DFT results

When Al2TlAsO6 in No. 147 is calculated with r2SCAN+rVV10, the atomic volume is 12.1 A^3/atom.
When Ag3TlO3 in No. 14 is calculated with DFT (r2SCAN), the net magnetic moment μ is 0.00 Bohr magnetons per atom.
When BiAgF5 in No. 15 is calculated with r2SCAN+D4, the net magnetic moment μ is 0.00 Bohr magnetons per atom.
We ran r2SCAN+rVV10 on AgCsF2 in No. 129 and found that its ρ is 5.63 g/cm3, its E_compound − E_competing phases is 54 meV atom⁻¹ and its cohesive energy (E_coh) is 3.46 eV per atom.
When CuCrO5P in No. 15 is calculated with r2SCANh, the calculated E_gap is 2.37 eV.
When MnHg2K2S4 in No. 15 is calculated with DFT (r2SCAN), the E_form is -0.88 eV per atom.
We ran hybrid DFT (HSE06) on LuTaO4 in P21212 and found that its atomic volume is 12.6 A^3/atom. When LuTaO4 (P2/c) is measured, the volume is 11.92 Å³/atom (diffraction).
We ran DFT (PBE) on NbAuCs2Se4 in No. 70 and found that its net magnetic moment μ is 0.00 Bohr magnetons per atom.
We ran DFT (PBE) on Suzuki-type VLi6Cl8 and found that its maximum local magnetic moment is 2.42 μB, its net magnetization is 0.00 T and its E(lowest non-FM order) − E(FM) is -1 meV per magnetic atom.
When MoFeO4 in No. 139 is calculated with r2SCAN+U, the E_form is -1.66 eV per atom. Experimentally, MoFeO4 (phase not stated) has a formation enthalpy of -1.8569 eV/atom (298 K).
We ran DFT (PBE) on RhSr2H5 in No. 107 and found that its ρ is 4.21 g/cm3, its E_compound − E_competing phases is -15 meV atom⁻¹ and its cohesive energy (E_coh) is 3.10 eV per atom. As measured, RhSr2H5 (fluorite-type metal lattice, Fm-3m) has a density of 4.2 g/cm³.
We ran DFT (PBE) on Lu3S3I2Br in No. 59 and found that its ρ is 4.87 g/cm3, its E_compound − E_competing phases is -1 meV atom⁻¹ and its cohesive energy (E_coh) is 4.69 eV per atom.